* LiMg2Pt (Fm-3m), +1% biaxial strain in the (001) plane, other dimensions held: PBE (remark: without LO-TO splitting) highest zone-center phonon 360 cm⁻¹
* Zr5C2N3 (R-3m), +3% biaxial strain in the (0001) plane, other dimensions held: PBEsol density of states within about 0.2 eV of the Fermi level 0.262 states/eV per atom, energy relative to the unstrained cell 39.21 meV/atom, mean in-plane stress, positive in tension 16.21 GPa
* cubic sodium antimonide NaSb (F-43m): PET-OMat-S (machine-learned potential) formation energy 0.6 eV per atom; vs experimental value: NaSb (P21/c): formation enthalpy -62.75 kJ/mol (298.15 K, National Bureau of Standards selected value)
* orthorhombic ZnFe4B4Si (Cmmm), ISPIN = 1: PW91 (remark: doubtful: it includes the strain energy of another functional's geometry) energy relative to the ferromagnetic start 80.38 meV per Fe atom
* zinc-blende InN, under uniaxial strain of +3% in the [110] direction: GFN1-xTB (tight binding) volume 18 Å³ per atom; vs experimental value: unstrained InN (P63mc): volume 15.39 Å³/atom (diffraction)
* tetragonal lanthanum indium nitride LaInN2 (P4/mmm): r²SCAN density of states within about 0.2 eV of the Fermi level 0.276 states/eV per atom, mean Fermi velocity 2.834 10⁵ m/s
* trigonal copper zinc oxide CuZn3O4 (P3m1): MACE-MPA-0 (machine-learned potential) lowest optical phonon at the zone centre (negative if imaginary) 53.33 cm⁻¹
* rhombohedral Au4InAg intermetallic (R3), biaxial ε_∥ = +2%, (0001) plane: LDA theoretical band gap 0.0 eV
* orthorhombic hafnium platinum silicide HfPtSi (Pnma), biaxial ε_∥ = +1%, (001) plane: r²SCAN energy relative to the unstrained cell 3.463 meV/atom, mean in-plane stress, positive in tension 3.462 GPa
* hexagonal SrAu2 intermetallic (P6/mmm), biaxial ε_∥ = -1.5%, (0001) plane: PBE+D3(BJ) lowest optical phonon at the zone centre (negative if imaginary) 46.52 cm⁻¹
* trigonal copper zinc oxide CuZnO2 (P3m1): SevenNet-0 (machine-learned potential) volume 12 Å³ per atom
* cubic Mg2Ge: PET-OMAD-S (machine-learned potential) (remark: without LO-TO splitting) highest zone-center phonon 249 cm⁻¹
* cubic ZrBaO3: r²SCAN volume 15 Å³ per atom; vs experimental value: volume 14.73 Å³/atom (diffraction)
* trigonal BAl2N3 (P3m1), at 12 gigapascals: PBEsol change in volume -4.656 %
* Ga3N2As (I-4m2): LDA formation energy -0.4 eV per atom
* rhombohedral manganese selenide MnSe (R-3m), biaxial ε_∥ = +2%, (11-20) plane: HSEsol theoretical band gap 1.9 eV; vs experimental value: unstrained MnSe (NaCl type, Fm-3m): band gap 2.5 eV
* Pb2OTe (P-4m2): rev-vdW-DF2 volume 26 Å³ per atom
* monoclinic RhCo3 intermetallic (P21/m): LDA magnetic moment 1.2 μB per atom
* monoclinic BiSbTe3 (Cm): MACE-MPA-0 (machine-learned potential) (remark: doubtful: it includes the strain energy of another functional's geometry) formation energy -0.1 eV per atom
* In2BSb3 (P-3m1), -2% biaxial strain in the (11-20) plane: PET-OMAD-S (machine-learned potential) volume 23 Å³ per atom
* rhombohedral MgGeO3 (R32), biaxial ε_∥ = +0.8%, (11-20) plane: r²SCAN electron effective mass 0.33 electron masses
* orthorhombic AgCu2Sn intermetallic (Pmn21), biaxial ε_∥ = +0.5%, (001) plane: PBEsol (remark: doubtful) energy relative to the unstrained cell 0.313 meV/atom
* CuPt-ordered Ga2SbAs (R3m): PW91 density of states within about 0.2 eV of the Fermi level 0.034 states/eV per atom
* rhombohedral magnesium iron oxide MgFeO2 (R-3m), biaxial ε_∥ = -1.6%, (0001) plane: PBEsol strain normal to the (0001) plane 1.234 %